{"compound": "rhombohedral AlBAs₂", "space_group": "R3m", "system": "uniaxial [11̄00] strain of +3.6%", "method": "HSE06@PBE", "computed E_gap [eV]": 0.84}
{"compound": "trigonal magnesium scandium hafnium oxide (MgSc₂HfO₆)", "space_group": "P3̄m1", "method": "r²SCAN", "remark": "doubtful", "directionally averaged hole effective mass (harmonic mean) [m_e]": 5.258}
{"compound": "monoclinic Li₄Sb₃Br₃", "space_group": "Cm", "method": "GGA-PBEsol", "mean atomic volume [A^3/atom]": 27.8}
{"compound": "tetragonal cesium iron zinc chloride (Cs₆FeZnCl₁₀)", "space_group": "I4̄2m", "method": "GGA-PBEsol", "density ρ [g/cm3]": 3.534, "average nearest-neighbor distance [Å]": 2.784, "length of lattice vector a [Å]": 9.127, "c [Å]": 14.36, "⟨dNN⟩ (Fe site, 4-fold coordination) [Å]": 2.258}
{"compound": "tetrataenite (FeNi)", "system": "pressure: 1.5 GPa", "method": "r²SCAN", "DOS near EF (about ±0.2 eV) [states/eV per atom]": 0.619, "avg. Fermi velocity vF [10⁵ m/s]": 4.957, "near-EF spin polarization [%]": -52.17, "highest spin moment of any atom [Bohr magnetons]": 2.944, "measured": "Fe0.5Ni0.5 (alloy, Fm-3m) at ambient pressure: ordered moment = 2.54 μB (single crystal, for Fe, 300 K, disordered, neutron scattering)"}
{"compound": "trigonal hafnium oxide (HfO₂)", "space_group": "P3̄m1", "method": "GLLB-SC", "computed min. direct gap [eV]": 7.980, "measured": "HfO2 (monoclinic, P21/c): smallest direct gap = 5.61 eV (powder, 300 K, diffuse reflectance)"}
{"compound": "orthorhombic indium gallium aluminum antimonide (InGaAlSb₃)", "space_group": "Imm2", "system": "(100) biaxial strain, ε∥ = +2%, ε⊥ = 0", "method": "PET-OMat-S (machine-learned potential)", "strain-induced change in total energy [meV atom⁻¹]": 7.775, "avg. in-plane stress (+ = tension) [GPa]": 1.852}
{"compound": "triclinic HgV₂P₄O₁₄", "space_group": "P1̄", "method": "r²SCAN", "computed band gap on the k-point mesh, which may exceed the true gap (0 if below 0.1 eV) [eV]": 0.63}
{"compound": "HfZrS3O", "space_group": "Imma", "system": "Imm2 order with 36% unlike pairs", "method": "GGA-PBE", "density ρ [g/cm3]": 5.308, "average nearest-neighbor distance [Å]": 2.313, "length of lattice vector a [Å]": 6.904, "b [Å]": 8.684, "c [Å]": 7.971}
{"compound": "Ga2InAlSb4", "space_group": "P3m1", "method": "PBE+D3", "lowest optical phonon frequency at Γ (imaginary shown as negative) [cm^-1]": 29.02}
{"compound": "orthorhombic vanadium niobium oxide (VNbO₄)", "space_group": "Pmma", "system": "uniaxial [010] strain of +1.5%", "method": "GGA-PBE", "length of lattice vector a [Å]": 6.185, "b [Å]": 4.031, "c [Å]": 8.660, "density ρ [g/cm3]": 3.197, "average nearest-neighbor distance [Å]": 1.880, "smallest first-neighbour distance of vanadium [Å]": 1.785}
{"compound": "trigonal ordered WSe₁.₅Te₀.₅", "space_group": "P3m1", "method": "r²SCAN", "computed min. direct gap [eV]": 1.265}
{"compound": "orthorhombic TaW₂ intermetallic", "space_group": "Fmmm", "system": "(001) biaxial strain, ε∥ = +2.4%, ε⊥ = 0", "method": "EAM (force field)", "strain-induced change in total energy [meV atom⁻¹]": 33.89, "avg. in-plane stress (+ = tension) [GPa]": 12.91}
{"compound": "monoclinic ordered InTe₀.₅Se₀.₂₅S₀.₂₅", "space_group": "Pm", "method": "MACE-MPA-0+D3(BJ) (machine-learned potential)", "enthalpy of formation [eV per atom]": -0.39}
{"compound": "trigonal ZrSi₃O₈", "space_group": "P3", "system": "uniaxial [0001] strain of +0.8%", "method": "r²SCAN", "mean atomic volume [A^3/atom]": 18.5}
{"compound": "tetragonal ordered InP₀.₅As₀.₅", "space_group": "I4̄2d", "system": "uniaxial [001] strain of +1%", "method": "GFN1-xTB (tight binding)", "mean atomic volume [A^3/atom]": 27.3}
{"compound": "tetragonal lead strontium niobium oxide (PbSrNb₂O₆)", "space_group": "P4/mmm", "system": "constrained to the BaSrNb₂O₆ lattice", "method": "r²SCAN", "DOS near EF (about ±0.2 eV) [states/eV per atom]": 0.312}
{"compound": "GaAl3S6", "space_group": "R-3", "method": "GGA-PBEsol", "average electron effective mass [m_e]": 0.23}
{"compound": "hexagonal ordered ScIn₀.₅Al₀.₅O₃", "space_group": "P6̄m2", "system": "constrained to the Sc₂GaAlO₆ lattice", "method": "mBJ", "average electron effective mass [m_e]": 0.77}
{"compound": "orthorhombic NaZnHBr₂", "space_group": "Pmmm", "system": "pressure: 5 GPa", "method": "LDA", "computed E_gap [eV]": 1.20}
{"compound": "InAlO3", "space_group": "R3c", "system": "+1.5% biaxial strain in the (0001) plane", "method": "GGA-PBE", "strain-induced change in total energy [meV atom⁻¹]": 6.014, "avg. in-plane stress (+ = tension) [GPa]": 6.266}
{"compound": "CoAuC4", "space_group": "R-3m", "method": "GGA-PBEsol", "density ρ [g/cm3]": 8.982, "average nearest-neighbor distance [Å]": 1.989, "length of lattice vector a [Å]": 3.251, "c [Å]": 18.42, "⟨dNN⟩ (Au site, 8-fold coordination) [Å]": 2.269}
{"compound": "trigonal ordered In₀.₇₅Ga₀.₂₅Se₀.₇₅S₀.₂₅", "space_group": "P3m1", "system": "-1% (0001) biaxial strain", "method": "PBE+D3(BJ)", "directionally averaged hole effective mass (harmonic mean) [m_e]": 0.202, "strain-induced change in total energy [meV atom⁻¹]": 1.549, "avg. in-plane stress (+ = tension) [GPa]": -0.889}
{"compound": "monoclinic Si", "space_group": "C2/m", "method": "GGA-PBE", "modulus of rigidity (Hill average) [GPa]": 53.71, "Hill-averaged Young's modulus [GPa]": 131.9, "polycrystalline Poisson's ratio ν (Hill average)": 0.228, "Vickers hardness HV from an empirical formula [GPa]": 8.111, "aggregate compressional wave velocity VP [km s⁻¹]": 8.345, "measured": "Si (Fd-3m): shear modulus = 63.7 GPa (300 K), Young's modulus = 162 GPa, Poisson's ratio = 0.23 (polycrystal), longitudinal speed of sound = 8.43 km/s (approximate); Si (diamond, Fd-3m): Knoop hardness = 1150 kgf/mm², or 11.28 GPa (300 K)"}
{"compound": "tetragonal tin cadmium oxide (SnCdO₂)", "space_group": "P4mm", "system": "constrained to the SnZnO₂ lattice", "method": "PBE+D3(BJ)", "average nearest-neighbor distance [Å]": 2.197, "⟨dNN⟩ (Cd site, 4-fold coordination) [Å]": 2.240}
{"compound": "tetragonal ordered Ge₀.₂₅Si₀.₇₅", "space_group": "P4̄m2", "system": "+2% (100) biaxial strain", "method": "GGA-PBEsol", "remark": "doubtful: the gap is so narrow that the bands may be crossed or inverted", "computed E_gap [eV]": 0.11}
{"compound": "cubic samarium iron cobalt boride (Sm₂Fe₈Co₁₃B₆)", "space_group": "Fm3̄m", "method": "GGA-PBE", "length of lattice vector a [Å]": 10.78}
{"compound": "orthorhombic Nb₄CN₃", "space_group": "Cmmm", "system": "shear strain of +3.38% between the [001] and [010] directions", "method": "r²SCAN", "computed E_gap [eV]": 0.00}
{"compound": "tetragonal CoCu₂In intermetallic", "space_group": "P4mm", "method": "PET-OMat-S (machine-learned potential)", "second-order elastic constant C44 [GPa]": 66.70, "polycrystalline Poisson's ratio ν (Hill average)": 0.389}
{"compound": "trigonal aluminum indium nitride (Al₂InN₃)", "space_group": "P3̄m1", "method": "r²SCAN", "mean atomic volume [A^3/atom]": 9.7}
{"compound": "tetragonal PbHfSb₂S₂", "space_group": "P4mm", "method": "PET-MAD-S 1.6 (machine-learned potential)", "enthalpy of formation [eV per atom]": -0.61}
{"compound": "hcp Fe", "space_group": "P63/mmc", "system": "+0.75% biaxial strain in the (10-10) plane", "method": "LDA", "remark": "doubtful", "DOS near EF (about ±0.2 eV) [states/eV per atom]": 1.278, "avg. Fermi velocity vF [10⁵ m/s]": 3.606}